Computed values

Y5SbBi4 (space group Immm) by PBEsol → lowest Γ-point phonon frequency excluding acoustic modes (imaginary reported as negative) 40.29 cm-1
LaCoNiAs2 (space group I-4m2, #119) by PBEsol → volume per atom 16.7 Å³/atom
Sr2GeO4 (space group Ama2, #40) by r2SCAN+D3(BJ)-ATM → calculated energy gap 4.00 eV
HfSi (space group Fm-3m, #225) by r2SCAN → ρ(300 K) 33.9 μΩ-cm
SnCd5Se5Te (space group P3m1, #156) by r2SCAN → N(E) within ~0.4 eV of EF 0.128 states/eV per atom
CsMg4P3 (space group P4/mmm, #123) by PBEsol → volume per atom 24.6 Å³/atom
HfMoSn (space group I4mm, #107) by PBEsol → shear modulus (VRH average) 84.21 GPa, Hill-averaged Young's modulus 214.7 GPa, stiffness matrix element C11 248.3 GPa, stiffness matrix element C12 113.0 GPa, stiffness matrix element C13 110.5 GPa, stiffness matrix element C33 264.2 GPa
RbCaSbI6 (space group P312, #149), -0.75% (0001) biaxial strain by PET-OMAD-S (machine-learned potential) → E(ε) − E(0) 0.234 meV/atom, average of the two in-plane principal stresses (tension taken as positive) -0.099 GPa
LaCu4Zn2 (space group I4/mmm, #139) by PET-OMat-S (machine-learned potential) → lowest Γ-point phonon frequency excluding acoustic modes (imaginary reported as negative) 93.96 cm-1
Ga6ScAlO12 (space group R-3) by BEEF-vdW → θD^el 532.9 K
AlN (space group F-43m), +1% biaxial strain in the (001) plane by LDA → calculated energy gap 3.14 eV [observed: unstrained AlN (zinc blende, F-43m): band gap = 5.34 eV (indirect)]
CdAgGaSe2S (space group P1, #1) by PET-OMat-S (machine-learned potential) → lowest Γ-point phonon frequency excluding acoustic modes (imaginary reported as negative) 32.66 cm-1
3R-AgInO2, -3% axial strain in the [11-20] direction by r2SCAN (remark: without LO-TO splitting) → maximum zone-center phonon frequency (no LO-TO splitting) 617 cm-1 [observed: unstrained AgInO2 (3-layer polytype, R-3m): highest zone-centre phonon = 614 cm⁻¹ (powder, Raman)]
C6Br4O6Ru2 (space group C2/m), at 1 GPa by PET-OMat-S+D3(BJ) (machine-learned potential) → volume per atom 18.4 Å³/atom
Pd3TeSe (space group R3, #146) by r2SCAN+SOC → N(E) within ~0.4 eV of EF 0.369 states/eV per atom, enthalpy of mixing ΔH_mix from the R32 end members Pd3Te2 and Pd3Se2 -1.748 meV/atom
TaZnGaGe (space group I-4m2) by HISS → θD^el 388.1 K
SrO2 (space group Cmcm, #63), constrained to the CaO2 lattice by r2SCAN (remark: without LO-TO splitting) → maximum zone-center phonon frequency (no LO-TO splitting) 923 cm-1 [observed: unstrained SrO2 (I4/mmm): highest zone-centre phonon = 865 cm⁻¹ (powder, Raman)]
Al2P2SeS5 (space group Cm, #8) by PET-OMAD-S+D3(BJ) (machine-learned potential) → volume per atom 20.9 Å³/atom
CdZn3Se3Te (space group Pmm2), +1.2% uniaxial strain along [010] by r2SCAN-L → volume per atom 26.0 Å³/atom
TaRuCo (space group P63/mmc, #194), -3% axial strain in the [0001] direction by v2-sregTM → calculated energy gap 0.00 eV
γ-Sr2GeSe4, under biaxial strain of -2.25% in the (001) plane, other dimensions fixed by r2SCAN (remark: without LO-TO splitting) → maximum zone-center phonon frequency (no LO-TO splitting) 290 cm-1
MgCd5S4TeSe (space group Cm, #8) by WC → volume per atom 26.2 Å³/atom
Nb2TiNi (space group P4mm, #99) by WC → N(E) within ~0.2 eV of EF 0.963 states/eV per atom
VRuO4 (space group Cmmm, #65) by RPA@r2SCAN → E_form -1.70 eV per atom